We ran rev-vdW-DF2 on a two-dimensional crystal of rhombohedral Cr2F3Cl3 (No. 146) (2 ML) (remark: doubtful) and found that its VBM depth below vacuum is 5.7 eV.
When the (001) surface of Ni2GeSi (P21/m) (17.3 Å film) is calculated with LDA, the theoretical band gap E_g is 0.0 eV.
When the (100) surface of orthorhombic AlGa2N3 (No. 44) (film thickness 9.5 Å) is calculated with r2SCAN, the specific surface energy is 2.2 J/m2.
We ran PBEsol on the (11-20) surface of trigonal BeZn2SSe2 (No. 156) (film thickness 9.5 Å) and found that its VBM depth below vacuum is 5.8 eV.
We ran HSE06@PBE on a neutral O vacancy (next to 1 Al, 2 Ga and 1 In) in InGa2AlO6 (Cm) (30-atom cell) and found that its theoretical largest E_g near the Fermi energy is 2.818 eV and its theoretical HOMO-LUMO energy gap ΔE_HL is 2.818 eV.
When the (11-20) surface of rhombohedral PbCdTe2 (No. 166) (film thickness 8.8 Å) is calculated with PBEsol, the VBM depth below vacuum is 4.8 eV.
We ran LDA on the (001) surface of HfNbO4 (P21/c) (8.0 Å film) and found that its work function is 3.9 eV.
We ran r2SCAN on a substitutional Bi impurity at the Sn site (Bi_{Sn}) in trigonal SnSi5Ge6 (No. 156) (1 of 4 replaced) and found that its cell parameter a is 3.982 Å, its c lattice constant is 19.82 Å, its average distance from the dopant site to its 4 nearest neighbors is 2.687 Å and its lattice volume change on a per-atom basis is 0.680 %.
When Ni2Cu3 (C2/m) is calculated with PBE, the formation energy per atom is 0.0 eV atom⁻¹.
We ran RPBE+D3 on orthorhombic NaO4Cl (No. 63) and found that its cell volume per atom is 14 Å3/atom. As measured, it has a volume of 13.58 Å³/atom (diffraction).
When monoclinic InGaAl4N6 (No. 8) is calculated with PBEsol, the theoretical band gap E_g is 2.3 eV.
When a neutral Sn-on-Si antisite (Sn_{Si}) in orthorhombic ordered Sn0.5Si0.5O2 (No. 65) (pure-element reservoirs, 24-atom supercell) is calculated with PBE, the formation energy E_f is 3.2 eV.